DFT results

InSiP in R3m, #160 by DFT-LDA → theoretical band gap 0.68 eV
PdMoHf$_2$ in P4/mmm, #123 by r2SCAN meta-GGA → cell volume per atom 18.1 Å3/atom
AlGaNP in P3m1, #156, at p = 3 GPa by DFT (PBEsol) (remark: without LO-TO splitting) → maximum zone-center phonon frequency (no LO-TO splitting) 679 cm-1
In$_2$Ni in Fm$\bar{3}$m, #225 by r2SCAN meta-GGA (remark: without LO-TO splitting) → maximum zone-center phonon frequency (no LO-TO splitting) 178 cm-1
Pt$_3$Ru in Pmmm, #47 by HSE06 hybrid DFT → near-Fermi-level density of states (DOS, window half-width ≈ 0.2 eV) 0.883 states/eV per atom, ⟨v$_F$⟩ 4.431 10⁵ m/s
WMnNiAl in F-43m, +4.5% shear strain between [001] and [110] by rMS-RPBEl → near-Fermi-level density of states (DOS, window half-width ≈ 0.2 eV) 1.051 states/eV per atom, ⟨v$_F$⟩ 2.706 10⁵ m/s, energy relative to the unstrained structure 10.66 meV per atom, shear stress component 5.856 GPa
HfZrSe$_2$Te$_2$ in P2/m, #10 by rVV10 → bulk modulus K 31 GPa
InOF in P2$_1$/c, #14, using the ScOF cell parameters by r2SCAN meta-GGA → lowest optical-branch frequency at the BZ center (negative for an imaginary mode) 80.52 cm-1, average ε$_∞$ 3.381, long-wavelength index of refraction (isotropic average) 1.839
ZrSiC$_2$ in P3m1, #156, biaxially strained by +2.4% in the (0001) plane, cell otherwise fixed by HSE06 hybrid DFT → theoretical band gap 1.68 eV
GaFe$_2$C in C2/m, #12 by OFR2 (remark: not the ground state) → net magnetic moment μ 0.57 μ_B/atom
Li$_4$Au in I4/mmm, #139 by r2SCAN meta-GGA → cell volume per atom 17.3 Å3/atom
Ti$_6$SeO$_5$ in P$\bar{6}$2m, #189 by vdW-DF-cx (remark: doubtful: it includes the strain energy of another functional's geometry) → formation energy -2.23 eV/atom
InB3N4 in P-43m by DFT (PBEsol) → electron effective mass m* 0.92 m0
PdNa$_2$H$_6$ in Fm$\bar{3}$m, #225, uniaxially strained by +2% along [001] by DD-r2SCANH → theoretical band gap 5.06 eV
Zn$_2$CdBe$_2$S$_5$ in R3m, #160, at p = 16 GPa by PET-OMAD-S (machine-learned potential) → cell volume per atom 15.5 Å3/atom
Nb$_3$Si$_5$As in C2, #5 by r2SCAN meta-GGA → lowest optical-branch frequency at the BZ center (negative for an imaginary mode) 146.5 cm-1
Ta5WCN5 in P3m1 by SevenNet-0 (machine-learned potential) → lowest optical-branch frequency at the BZ center (negative for an imaginary mode) 44.08 cm-1
MgSrNI in P$\bar{3}$m1, #164 by DFT (PBEsol) → cell volume per atom 21.4 Å3/atom
Hg$_3$AuPt$_2$ in P4/mmm, #123, at p = 3 GPa by DFT (PBEsol) (remark: without LO-TO splitting) → maximum zone-center phonon frequency (no LO-TO splitting) 153 cm-1
VN$_2$S$_6$ in R3, #146, +1.5% isotropic strain within the (0001) plane by HSE06+D3(BJ) → near-Fermi-level density of states (DOS, window half-width ≈ 0.2 eV) 0.296 states/eV per atom, energy relative to the unstrained structure 3.838 meV per atom, ⟨σ$_∥$⟩ (tension positive) 2.521 GPa
Sn$_5$S$_2$Se$_3$ in R$\bar{3}$m, #166, using the Pb$_5$S$_2$Se$_3$ cell parameters by r2SCAN+SOC (remark: doubtful: the gap is so narrow that the bands may be crossed or inverted) → theoretical band gap 0.11 eV
TaInSr$_2$O$_6$ in Fm$\bar{3}$m, #225 by r2SCAN meta-GGA → formation energy -2.94 eV/atom
TiHfN$_2$S in I4mm, #107, biaxially strained by +1% in the (001) plane, cell otherwise fixed by DFT (PBEsol) → lowest optical-branch frequency at the BZ center (negative for an imaginary mode) 70.93 cm-1
Zn$_3$Cd$_3$S$_2$Te$_4$ in Cm, #8 by r2SCAN meta-GGA → formation energy -0.60 eV/atom
D022 Ni$_3$V, uniaxially strained by -0.8% along [001] by DFT (PBEsol) → cell volume per atom 10.7 Å3/atom [measured: unstrained Ni3V (I4/mmm): volume 11.14 Å³/atom (diffraction)]
Pd$_2$NbCd in P4/mmm, #123 by vdW-DF-C09 → cell volume per atom 16.2 Å3/atom
TiAg$_2$MgS$_4$ in I$\bar{4}$, #82 by DFT-LDA (remark: doubtful: it includes the strain energy of another functional's geometry) → formation energy -0.88 eV/atom
PdS$_2$Cl$_6$ in P$\bar{1}$, #2 by r2SCAN+D3(BJ) → lowest optical-branch frequency at the BZ center (negative for an imaginary mode) 55.23 cm-1
Sn$_5$SSe$_4$ in I4/mmm, #139 by HSE06 hybrid DFT → lowest optical-branch frequency at the BZ center (negative for an imaginary mode) -91.01 cm-1
Sn$_5$C$_2$Si$_3$ in R3m, #160 by optB88-vdW (remark: doubtful: it includes the strain energy of another functional's geometry) → formation energy 0.77 eV/atom
PbBe$_2$SiP$_4$ in I$\bar{4}$, #82, using the Be$_2$GeSiP$_4$ cell parameters by SG4 → near-Fermi-level density of states (DOS, window half-width ≈ 0.2 eV) 0.037 states/eV per atom
Zn$_3$MgCd$_2$Se$_6$ in P1, #1 by DFT (PBEsol) (remark: without LO-TO splitting) → maximum zone-center phonon frequency (no LO-TO splitting) 294 cm-1